| Formula | Symmetry | System | expt. | Theory | Result |
|---|---|---|---|---|---|
| AlSc₄SeS₂ | P2/m | - | - | DFT (PBEsol) | volume 18.7 Å³ per atom |
| YGeS | I4/mmm | - | - | DFT-LDA | N(E) within ~0.4 eV of EF 0.384 states/eV per atom |
| (010) intermetallic PtNiCu₂Al₆ surface | Cm | film 4.1 angstroms in thickness | - | MS0 | electron work function 4.68 eV |
| copper bismuth sulfide Cu₃BiS₄ | Pmn2₁ | Sb(Bi), 1/4 substitution | - | r2SCAN meta-GGA | a-axis lattice constant 7.608 Å; unit cell dimension b 6.567 Å; unit-cell edge length c 6.394 Å; mean dopant-site bond length (CN = 4) 2.473 Å; relative change in mean atomic volume -0.982 % |
| Pt5AgSi | P4/mmm | neutral Pt vacancy (11-fold site), 28-atom cell | - | r2SCAN meta-GGA | largest atomic shift in the host crystal 0.102 Å |
| hcp Ni | - | - | Ni (Fm-3m): ordered moment = 0.6 μB (for Ni, reduced to saturation at 0 K) | r²SCAN-L | N(E) within ~0.4 eV of EF 1.595 states/eV per atom; degree of spin polarisation around EF -72.72 %; largest local spin magnetic moment μ_spin 0.616 μB |
| intermetallic Ta₅Nb | R3̄m | - | - | HSE06 hybrid DFT | aggregate compressional wave velocity VP 4.399 km/s; aggregate shear-wave velocity VS 2.048 km/s; Debye temperature from elastic constants 259.5 K |
| lanthanum palladium gold germanide La₂PdAu₃Ge₄ | P4̄m2 | In(Ge) (site 2 of 3), 1/16 substitution | - | PET-OMAD-S (machine-learned potential) | substitution energy 0.00 eV |